First-principles data

GGA-PBEsol run on RhCo6Pd (P-6m2) finished: theoretical band gap = 0.0 eV
GGA-PBEsol run on BaSrLaTaO₆ (Cm), +3% uniaxial strain along [001], other dimensions held finished: mean electron effective mass = 0.87 m_e
r²SCAN run on Co₂PdFe₉ (P4/mmm) finished: volume = 12 Å³/atom
GGA-PBEsol run on In2Ga2BAs5 (R3m), -4.5% biaxial strain in the (0001) plane finished: theoretical band gap = 0.0 eV
r2SCAN+rVV10 run on Ni₃AgCu₂Sb₂ (R3m) finished: density of states within about 0.2 eV of the Fermi level = 0.506 states/eV per atom
r²SCAN run on TiPd₂ (I4/mmm), +1.5% uniaxial strain along [100] finished: density of states within about 0.2 eV of the Fermi level = 0.589 states/eV per atom, mean Fermi velocity = 3.602 10⁵ m/s, energy relative to the unstrained cell = -2.134 meV/atom, uniaxial stress, positive in tension = -1.575 GPa
GGA-PBEsol run on SnGeSi (P-3m1) finished: formation energy = 0.1 eV/atom
r²SCAN run on CoNi₂Ge₄ (R3̄m) finished: volume = 14 Å³/atom
rVV10 run on MnCoAl2 (P4/mmm) finished: formation energy = -0.4 eV/atom
r²SCAN run on K₇CuO₄ (Imm2) finished: volume = 23 Å³/atom
PET-OMat-S (machine-learned potential) run on CdBr₃ (C2) (remark: doubtful: it relaxed to a cell whose proportions differ from the given one's by over 8%) finished: shear modulus (Hill average) = 1.66 GPa, Young's modulus (Hill average) = 4.03 GPa, Poisson's ratio (Hill average) = 0.214, longitudinal speed of sound in a polycrystal = 1.166 km/s, transverse speed of sound in a polycrystal = 0.703 km/s, elastic Debye temperature = 65.76 K
PET-OMat-S (machine-learned potential) run on ScSb (P4/mmm) (remark: without LO-TO splitting) finished: highest zone-center phonon frequency = 169 cm-1
AM05 run on W5Te8 (C2/m), on the lattice of Cr5Te8 finished: density of states within about 0.4 eV of the Fermi level = 0.641 states/eV per atom
rev-vdW-DF2 run on Ag₂MoBr₆ (R3̄), +1% uniaxial strain along [11-20] finished: theoretical band gap = 0.0 eV
optB88-vdW run on wurtzite HgSe (P63mc) finished: energy relative to the rocksalt structure = -60.93 meV/atom
GGA-PBEsol run on Cd3Zn5Te8 (R3m) finished: mean electron effective mass = 0.07 m_e
PET-OMAD-S (machine-learned potential) run on Cu3BiSe4 (C2/m) finished: volume = 20 Å³/atom
BEEF-vdW run on Rb₂NaMnH₆ (P3̄m1) finished: net magnetic moment = 0.2 μB/atom
GGA-PBEsol run on Co₃Ru (P6̄m2) finished: net magnetic moment = 1.0 μB/atom
OFR2 run on rocksaline MgWN₂ (remark: doubtful) finished: mean electron effective mass = 0.49 m_e
DFT-LDA run on Au₆InSb (Pmm2), -3% uniaxial strain along [100] (remark: doubtful: the k-mesh, or the interpolation on it, may be too coarse) finished: density of states within about 0.2 eV of the Fermi level = 0.327 states/eV per atom
HSE run on In₂F₃ (C2/m), +1.5% biaxial strain in the (001) plane finished: theoretical band gap = 2.1 eV
B1WC run on Ag₃VTe₄ (P4̄3m) finished: theoretical band gap = 1.4 eV
WC run on β-CoGa, at 20 GPa finished: volume = 11 Å³/atom; vs experiment: CoGa (Pm-3m) at ambient pressure: volume 11.92 Å³/atom (diffraction)